Computed values

KCa2Ni2Ru4P6 (space group I4/mmm) by r2SCAN meta-GGA -> computed bandgap energy 0.00 eV
hexagonal Ti3V2As3 (space group P63/mcm) by HSE06 hybrid DFT -> computed bandgap energy 0.00 eV
orthorhombic Ga(NH2)F2 (space group P212121) by HSE06 hybrid DFT -> computed bandgap energy 5.84 eV
3R-silver ferrite by HSE06 hybrid DFT -> computed bandgap energy 2.37 eV [experiment: optical gap 1.82 eV (3-layer polytype, powder, diffuse reflectance)]
tetragonal KSr2Ni5Ge5 (space group P4/nmm) by HSE06 hybrid DFT -> computed bandgap energy 0.00 eV
tetragonal CuMnTeO6 (space group P42nm) by r2SCAN+U -> computed bandgap energy 0.00 eV
Ta3CuC2 (space group P63/mmc) by r2SCAN meta-GGA -> computed bandgap energy 0.00 eV
tetragonal TmAu2 (space group I4/mmm) by r2SCAN meta-GGA (remark: 4f levels left out) -> computed bandgap energy 0.00 eV
cubic Rb2KBiO3 (space group P213) by HSE06 hybrid DFT -> computed bandgap energy 4.13 eV
monoclinic K12Ti12TeS29 (space group C2) by r2SCANh -> computed bandgap energy 2.00 eV
Cd4BeTe5 (space group I-4) by DD-RSH-CAM with spin-orbit coupling -> computed bandgap energy 2.04 eV
monoclinic Fe2Al3 (space group C2/m) by r2SCAN meta-GGA -> computed bandgap energy 0.00 eV
wolframite-type scandium tantalate (space group P2/c) by HSE06 hybrid DFT -> computed bandgap energy 5.81 eV
monoclinic Mg2RhAgSb2 (space group P21/m) by r2SCAN+rVV10 -> computed bandgap energy 0.00 eV
YNiGe (space group Pnma) by r2SCAN meta-GGA -> computed bandgap energy 0.00 eV
rhombohedral In2(CN2)3 (space group R-3c) by HSE06 hybrid DFT -> computed bandgap energy 3.38 eV
rhombohedral MgBe10C4N2 (space group R-3m) by r2SCAN meta-GGA -> computed bandgap energy 1.75 eV
monoclinic Lu15CuTi16O56 (space group C2/m) by HSE06 hybrid DFT -> computed bandgap energy 1.90 eV
tetragonal calcium orthovanadate (space group I4122) by r2SCAN meta-GGA -> computed bandgap energy 3.57 eV [experiment: Ca3V2O8 (R3c): optical gap 3.5 eV (fundamental absorption boundary, optical absorption)]
hexagonal TiVMoN3 (space group P-6) by r2SCAN meta-GGA -> computed bandgap energy 0.00 eV
tetragonal La2Ta2O7Br2 (space group P42/m) by r2SCAN meta-GGA -> computed bandgap energy 2.79 eV
orthorhombic KGaOS (space group Cmcm) by HSE06 hybrid DFT -> computed bandgap energy 3.86 eV
tetragonal Fe2VAl (space group P4/mmm) by r2SCAN meta-GGA -> computed bandgap energy 0.20 eV
LaCu16Hg7AlSi7Te32 (space group P-42m) by HSEsol -> computed bandgap energy 0.65 eV
Li2TiN2 (space group Ibca) by HSE06 hybrid DFT -> computed bandgap energy 2.64 eV
orthorhombic NaInSe (space group Cmcm) by r2SCAN meta-GGA -> computed bandgap energy 0.00 eV
orthorhombic GdLu2H3O3 (space group Imm2) by HSE06 hybrid DFT -> computed bandgap energy 4.84 eV
tetragonal WSeCl4 (space group I4) by r2SCAN+rVV10 -> computed bandgap energy 1.91 eV
TiB (space group Cmcm), no spin by r2SCAN meta-GGA -> computed bandgap energy 0.00 eV [experiment: TiB (Pnma): band gap 0 eV (a metal, no gap)]
tetragonal barium cyanamide by HSEsol -> computed bandgap energy 3.75 eV
orthorhombic KCuNpS3 (space group Cmcm) by HSE06 hybrid DFT -> computed bandgap energy 1.98 eV
rhombohedral boron arsenide (space group R3m) by HSE06 hybrid DFT -> computed bandgap energy 1.84 eV [experiment: BAs (cubic (zinc blende), F-43m): band gap 1.82 eV (single crystal, 300 K, UV-visible absorption)]